When an interstitial H atom in GeSi2N4 (I-42d, No. 122) is calculated with DFT (r2SCAN) (remark: in a cell of 28 atoms), the binding energy of one added H atom is -2.55 eV and the volume that one added H atom takes up is 8.0 Å³.
When NaTh2S3 (R-3m, No. 166) is calculated with DFT (r2SCAN) (remark: the magnetic order is undecided), the net moment is 0.0 μB per atom.
We ran DFT (r2SCAN) on Hf5Tl2B8 (P-3m1) and found that its net moment is 0.0 μB per atom.
We ran r2SCAN-L on Sr2Ge (P-62m) and found that its net moment is 0.0 μB per atom.
We ran hybrid DFT (HSE06) on IrPt4Cu9Ga2 (I4/mmm) and found that its computed band gap is 0.0 eV.
When Sr2Lu4Si9CN16 (Cm, No. 8) (non-spin-polarized) is calculated with DFT (r2SCAN), the volume is 12 Å³ per atom.
We ran DFT (r2SCAN) on Hf4Ni2O (Fd-3m, No. 227) and found that its shear modulus is 85 GPa and its Young's modulus is 217 GPa.
We ran r2SCAN+rVV10 on Sc9Sn2N8 (R-3m, No. 166) (non-spin-polarized) and found that its energy of formation is -1.9 eV per atom.
We ran r2SCAN+rVV10 on K12(AsO5)(AsO4)3 (P1, No. 1) and found that its hole self-trapping energy is 1.43 eV and its depth of the self-trapped hole's level is 2.86 eV.
We ran r2SCAN+rVV10 on Cs3TaS4 (Pnma) and found that its energy of formation is -1.6 eV per atom.
We ran DFT (r2SCAN) on HfTiN (Cmmm, No. 65) and found that its shear modulus is 114 GPa and its Young's modulus is 290 GPa.
We ran DFT (r2SCAN) on Zr5Ge3Te (C2/c, No. 15) (partner: Cu(001), face: (1 0 0)) and found that its work of adhesion to Cu(001) by r2SCAN is 1.21 J/m², its wetting ratio with Cu(001) by r2SCAN is 0.35 and its energy of the interface with Cu(001) by r2SCAN is 1.03 J/m².
When ZnInGa2AsS4 (P1, No. 1) is calculated with hybrid DFT (HSE06), the computed least direct gap is 2.72 eV and the computed band gap with spin-orbit coupling is 2.69 eV.
We ran DFT (r2SCAN) on grossular garnet Ca3Al2Si3O12 and found that its energy of formation is -3.3 eV per atom. Measurements on it find a formation enthalpy of -6640 kJ/mol (grossular, 298 K).
We ran r2SCAN+rVV10 on BaIrSb2 (Cmcm, No. 63) and found that its density is 8.80 g/cm³, its energy above competing phases is -2 meV/atom, its cohesive energy is 4.64 eV/atom and its states at Fermi level is 0.37 per eV per atom.
We ran DFT (r2SCAN) on the (100) facet of HoGaO3 (Ia-3, No. 206) (remark: may be polar) and found that its surface energy is 2.0 J/m².
When omega-Zr (P6/mmm, No. 191) is calculated with DFT (r2SCAN), the elongation of the equilibrium shape is 1, the flatness of the equilibrium shape is 1.06, the share of the equilibrium shape on its main form of face is 28 %, the mean surface energy of the equilibrium shape is 1.85 J/m², the formation energy of a 5 nm particle is 0.329 eV per atom and the sphericity of the equilibrium shape is 0.97. In experiments on Zr (α (hcp), P63/mmc), the mean surface energy is 1.9 J/m².
We ran DFT (r2SCAN) on the (110) facet of ordered Ge0.5Si0.5B3 (Imma, No. 74) and found that its surface energy is 2.2 J/m².
We ran DFT (PBEsol) on RbLi11TaSb3S16 (P-1, No. 2) and found that its energy of formation is -0.9 eV per atom.
When AlAs (Pbam, No. 55) is calculated with r2SCAN+rVV10, the volume is 23 Å³ per atom. In experiments on AlAs (F-43m), the volume is 22.67 Å³/atom (diffraction).
We ran DFT (r2SCAN) on V3W2Re2Os2Al (I4/mmm, No. 139) and found that its net moment is 0.0 μB per atom.
We ran DFT (r2SCAN) on CaGe2O5 (Cmce) and found that its energy of formation is -2.2 eV per atom.
When the (001) facet of BaMgGe (P4/nmm, No. 129) is calculated with DFT (r2SCAN), the adsorption energy of whole NH3 in r2SCAN is -0.48 eV.
When Zr15WN16 (P-3m1, No. 164) is calculated with DFT (r2SCAN), the shear modulus is 164 GPa and the Young's modulus is 407 GPa.